Computed values

Task: estimate the r2SCAN0 result for CaH2 in Fm-3m (-1% biaxial strain in the (001) plane).
Answer: volume 13.1 Å³/atom
As measured, unstrained CaH2 (Pnma) has a volume of 11.98 Å³/atom (diffraction).

Task: estimate the PBEsol result for MnPd2Sc in P4/mmm.
Answer: density 8.438 g/cm³, mean distance to the nearest neighbour 2.752 Å, lattice constant a 4.086 Å, lattice constant c 3.686 Å and mean distance from the Pd site to its 12 nearest neighbours 2.797 Å

Task: estimate the PBEsol result for Mg3Cd2Zn3Se8 in Cm (at 12 GPa).
Answer: volume 21.5 Å³/atom

Q: What does MACE-MPA-0 (machine-learned potential) give for AsTeU in P4/nmm (+4.5% biaxial strain in the (001) plane) (remark: without LO-TO splitting)?
A: The highest zone-center phonon frequency is 150 cm-1.

Task: estimate the PBE0 result for Bi2K2Na2Zn in R-3m.
Answer: calculated smallest direct gap 1.454 eV

Q: What does HSEsol give for CoPd4Pt3 in C2/m (on the lattice of CoPt3Ni4)?
A: The density of states within about 0.2 eV of the Fermi level is 0.510 states/eV per atom, the spin polarisation near the Fermi level is -24.91 % and the largest spin moment on one atom is 2.359 μB.

Task: estimate the LDA result for CCoSc in P4_2/mmc (spins ferromagnetic).
Answer: density of states within about 0.4 eV of the Fermi level 0.676 states/eV per atom

Q: What does PBEsol+DMFT give for As2Ca2Cl2OTi2 in I4/mmm (+1.5% biaxial strain in the (001) plane, other dimensions held)?
A: The calculated band gap is 0.00 eV.

Task: estimate the MACE-MPA-0 (machine-learned potential) result for AlAuB2V4 in P-6m2.
Answer: formation energy -0.23 eV/atom

Task: estimate the LDA result for MgNbRu2 in Fm-3m.
Answer: volume 14.5 Å³/atom

Q: What does r2SCAN+rVV10 give for GeSc2Te4 in R-3m?
A: The density of states within about 0.2 eV of the Fermi level is 0.742 states/eV per atom and the energy relative to the R3m structure is 627.8 meV/atom.

Task: estimate the r2SCAN+D3(BJ) result for C8H7NO2 in P21 (at 1 GPa).
Answer: change in volume -8.641 %

Q: What does PBEsol give for a sheet of SnMgSSe (+1.5% biaxial strain in its plane) (remark: doubtful)?
A: The electron affinity is 4.41 eV.

Task: estimate the rev-vdW-DF2 result for hafnium tetrachloride (HfCl4) in P2/c (+2% biaxial strain in the (001) plane).
Answer: mean electron effective mass 2.62 m_e

Q: What does LDA give for Al3Pt2 in P-3m1 (-2.4% uniaxial strain along [0001])?
A: The density of states within about 0.2 eV of the Fermi level is 0.179 states/eV per atom and the uniaxial stress, positive in tension is -7.184 GPa.

Task: estimate the LAK result for BaGa2GeO6 in R3 (R3 order with 33% unlike pairs) (remark: doubtful: it includes the strain energy of another functional's geometry).
Answer: formation energy -2.22 eV/atom